Calculated properties

ZrIn$_2$Al (No. 139)
functional: GGA-PBEsol
lowest zone-centre optic mode frequency (negative when imaginary): 94.86 1/cm

HfZr$_5$In$_6$ (No. 71), Ta$_{\mathrm{Zr}}$ defect (site 3 of 3), substitution level 1/15
functional: PET-OMat-S (machine-learned potential)
ΔE$_{sub}$: 1.11 eV

CdHg$_5$Te$_6$ (No. 1), Zn$_{\mathrm{Hg}}$ defect (site 3 of 5), substitution level 1/10
functional: MACE-MPA-0 (machine-learned potential)
ΔE$_{sub}$: -0.52 eV

(10$\bar{1}$0)-oriented CoAl$_5$ surface (No. 164), thickness t = 9.7 Å
functional: HSE06 hybrid DFT
computed band gap E$_g$: 0.00 eV

Zr$_4$TiNbN$_6$ (No. 156), neutral Nb$_{\mathrm{Zr}}$ defect (site 4 of 4), 48-atom supercell, elemental reference states
functional: r2SCAN meta-GGA
remark: doubtful: the cells may differ in a second way, such as a distortion that only some of them made, so their differences needn't come from the stated change
energy of formation: 1.37 eV

(001)-oriented Mg$_8$Ga surface (No. 139), thickness t = 6.6 Å
functional: SOGGA
remark: doubtful: it includes the strain energy of another functional's geometry
specific surface energy: 0.87 J m-2

Ca$_2$MgPt$_4$Ge$_3$ (No. 21), Ni$_{\mathrm{Pt}}$ defect (site 2 of 3), substitution level 1/12
functional: r2SCAN meta-GGA
ΔE$_{sub}$: 0.53 eV

HfIrCu$_4$ (No. 216), Au$_{\mathrm{Ir}}$ defect, substitution level 1/4
functional: SOGGA
ΔE$_{sub}$: -0.33 eV

ordered WRu$_3$Si$_{1.5}$Ge$_{0.5}$ (No. 107)
functional: PET-OMat-S (machine-learned potential)
transverse elastic wave velocity in the polycrystal: 3.160 km/s
θ$_D$ from elastic constants: 440.8 K

Ni$_3$Pd$_3$C$_2$ (No. 5)
functional: r2SCAN meta-GGA
enthalpy of formation: 0.14 eV per atom

Fe5CoPt4 (Pmmm), (110) surface, 8.6 Å film
functional: HSE06 hybrid DFT
remark: doubtful: the run may have ended in a false, metastable or unconverged electronic or spin state
near-Fermi-level density of states (DOS, window half-width ≈ 0.2 eV): 0.249 states/eV per atom
electron spin polarization in an energy window around E$_F$: -19.93 %
maximum local spin moment: 3.624 Bohr magnetons

LaIn2BiSe4 (P2/m), As substituting for Se (next to 2 Bi, 3 In and 1 La), 1 in 16
functional: HSE06 hybrid DFT
remark: doubtful
total spin magnetic moment of the cell: 0.000 Bohr magnetons
maximum local spin moment: 0.000 Bohr magnetons

Nb$_3$Ir$_4$Zn (No. 123), Rh$_{\mathrm{Ir}}$ defect (next to 4 Ir and 8 Nb), substitution level 1/16
functional: r²SCAN+rVV10
ΔE$_{sub}$: 0.21 eV

Sn3O4 (P21/c), sheet, 2 layers
functional: r²SCAN+D3(BJ)
electron affinity (EA): 2.98 eV

molybdenum diphosphide (No. 36), Ti$_{\mathrm{Mo}}$ defect, substitution level 1/12
functional: r2SCAN meta-GGA
near-Fermi-level density of states (DOS, window half-width ≈ 0.4 eV): 0.209 states/eV per atom

(100)-oriented RbKPtTe$_2$ surface (No. 44), thickness t = 6.0 Å
functional: SevenNet-l3i5+D3(BJ) (machine-learned potential)
specific surface energy: 0.73 J m-2

nickel monoboride (No. 141)
functional: r2SCAN meta-GGA
atomic volume: 7.9 Å3/atom
observed: NiB (Cmcm): volume 8.02 Å³/atom (diffraction)

MgCuSb (No. 62)
functional: HSE06 hybrid DFT
near-Fermi-level density of states (DOS, window half-width ≈ 0.4 eV): 0.083 states/eV per atom

(010)-oriented Sc$_6$IrAg$_5$ surface (No. 65), thickness t = 21.4 Å
functional: optB86b-vdW
remark: doubtful: it includes the strain energy of another functional's geometry
specific surface energy: 1.33 J m-2

BaPt$_2$Sb$_2$ (No. 12), neutral Vac$_{\mathrm{Ba}}$ defect, 40-atom supercell, elemental reference states
functional: GGA-PBEsol
energy of formation: 3.79 eV

Hf$_2$NbTe$_6$ (No. 12), two-dimensional (2D) nanosheet, 1-layer
functional: DFT-LDA
remark: doubtful: it includes the strain energy of another functional's geometry
enthalpy of formation: -0.56 eV per atom

(001)-oriented Au$_2$Ag$_8$In surface (No. 12), thickness t = 18.7 Å
functional: GGA-PBEsol
near-Fermi-level density of states (DOS, window half-width ≈ 0.2 eV): 0.276 states/eV per atom

MgCd$_2$SSe$_2$ (No. 36)
functional: r2SCAN meta-GGA
electron effective mass: 0.17 m0

Ag$_5$Al$_2$ (No. 139)
functional: r2SCAN meta-GGA
atomic volume: 16.6 Å3/atom